Computed values

- rhombohedral GaAlPSb (11-20) surface (R3m), film 6.2 angstroms in thickness: DFT-LDA electron affinity (EA) 5.15 eV
- cubic BaPtP (P2_13), substitutional Se on the P site (Se_P), substituted fraction x = 1/8: SevenNet-l3i5 (machine-learned potential) energy of substitution -0.32 eV
- monoclinic Ga3Te2Se (C2/m), two-dimensional (2D) nanosheet, 1 monolayer: PET-OMAD-S+D3(BJ) (machine-learned potential) formation enthalpy -0.22 eV atom⁻¹
- ferroelectric lithium tantalate: DFT (r2SCAN) elastic stiffness coefficient c44 95.57 GPa, Poisson's ratio (Voigt–Reuss–Hill average) 0.218, polycrystalline longitudinal elastic wave velocity vl 5.880 km/s, polycrystalline shear wave velocity 3.531 km/s, elastic-constant Debye temperature TD 530.9 K [experiment: C44 = 94 GPa (trigonal, single crystal, constant electric field), Poisson's ratio = 0.207 (trigonal, 298 K, Hill average of single-crystal elastic constants), longitudinal speed of sound = 6.19 km/s (acoustic velocity for backward Brillouin scattering), transverse speed of sound = 3.514 km/s (trigonal, 298 K, Hill average of single-crystal elastic constants), Debye temperature = 504 K (from elastic constants, tantalum-rich crystal)]
- rhombohedral Sc4InN5 (R-3m), neutral missing N atom (v_N) (site 2 of 3), calculated in a cell of 30 atoms: DFT (PBEsol) average nearest-neighbor outward relaxation at the defect site 0.047 Å, maximum change in position of a host atom 0.118 Å
- orthorhombic Rb2Pd3Se4 (Fddd), substitutional Fe on the Pd site (Fe_Pd) (site 2 of 2), substituted fraction x = 1/12: DFT (r2SCAN) net spin magnetization integrated over the cell 2 μ_B, highest spin magnetic moment among all atomic sites 2.166 μ_B
- rhombohedral MgScAlO4 (R3m): DFT (PBE) unit-cell edge length a 3.267 Å, lattice constant c 25.07 Å
- orthorhombic HfZr2TiO8 (Cmm2): DFT (PBEsol) unit-cell edge length a 6.750 Å, lattice constant b 6.756 Å, lattice constant c 6.326 Å
- chalcopyrite magnesium germanium phosphide (110) surface, film 6.1 angstroms in thickness: SevenNet-0 (machine-learned potential) γ_surf 0.65 J/m^2
- trigonal Zr4Al2CO (P-3m1), neutral missing C atom (v_C), calculated in a cell of 32 atoms: DFT (PBEsol) average nearest-neighbor outward relaxation at the defect site 0.062 Å, maximum change in position of a host atom 0.062 Å
- rhombohedral Cd5S3Se2 (R3m): PET-OMat-S (machine-learned potential) average volume per atom 27.6 Å3/atom
- hexagonal indium (P6_3/mmc): PET-OMAD-S (machine-learned potential) average volume per atom 25.6 Å3/atom [experiment: In (I4/mmm): volume = 26.14 Å³/atom (diffraction)]
- cubic molybdenum monocarbide (110) surface (F-43m), film 4.9 angstroms in thickness: PET-MAD-S 1.6 (machine-learned potential) γ_surf 1.63 J/m^2
- B1 barium selenide (110) surface, film 6.9 angstroms in thickness: SCAN electron affinity (EA) 2.23 eV [experiment: BaSe (cubic, Fm-3m): electron affinity = 0.95 eV (298 K)]
- tetragonal TiRu2Al (110) surface (P4/mmm), film 8.5 angstroms in thickness: DFT (PBEsol) γ_surf 2.66 J/m^2
- rock salt tin monoselenide (110) surface (Fm-3m), film 4.2 angstroms in thickness: hybrid DFT (HSE06) electron affinity (EA) 3.40 eV [experiment: SnSe (orthorhombic (GeS-type, Pnma)): electron affinity = 4.03 eV ((100) face, photoemission plus optical absorption)]